Calculated properties

## InZn<sub>2</sub>Sn (space group Fm-3m)
AM05 results
theoretical band gap: 0.0 eV

## NaBi<sub>2</sub>TaO<sub>6</sub> (space group R3), +3% biaxial strain parallel to (10-10)
hybrid DFT (HSE06) results
theoretical band gap: 4.1 eV

## Cd<sub>4</sub>Se<sub>3</sub>Te (space group P3m1)
hybrid DFT (HSE06) results
theoretical band gap: 1.0 eV

## cubic Li<sub>3</sub>Bi
SCAN results
theoretical band gap: 0.4 eV
experiment: band gap = 0.7 eV (thermal gap)

## InGa7Se6S2 (space group P3m1), at 0.5 GPa
HSE06+D3(BJ) results
theoretical band gap: 1.8 eV

## SrMg<sub>2</sub>Sn<sub>2</sub> (space group I4/mmm), under uniaxial strain of +2.4% in the [110] direction
vdW-DF-cx results
theoretical band gap: 0.0 eV

## L12 MnNi<sub>3</sub>, -0.8% biaxial strain parallel to (001)
HSE12s results
theoretical band gap: 0.0 eV
experiment: unstrained MnNi3 (ordered fcc, Pm-3m): band gap = 0 eV (metallic, no gap)

## SrCaSb<sub>2</sub>O<sub>4</sub>Cl<sub>2</sub> (space group Amm2)
evGW0@r²SCAN results
theoretical band gap: 5.2 eV

## Na<sub>2</sub>CaSnSTe<sub>3</sub> (space group Cm), +3% biaxial strain parallel to (100)
TASK results
theoretical band gap: 1.9 eV

## BeCdSeTe (space group Pmm2), +1.5% biaxial strain in (100), no Poisson relaxation
HISS results
theoretical band gap: 2.0 eV

## MgZnO<sub>2</sub> (space group Pmmn), +2% biaxial strain parallel to (100)
DFT (r2SCAN) results
theoretical band gap: 3.0 eV
experiment: MgZnO2 (alloy, P63mc): band gap = 4.5 eV (film)

## Mg<sub>2</sub>SiO<sub>4</sub> (space group I-42d), at 3 GPa
DD-r²SCANH results
theoretical band gap: 9.1 eV
experiment: Mg2SiO4 (forsterite, Pnma) at ambient pressure: band gap = 8.7 eV (300 K, normal-incidence specular reflectance)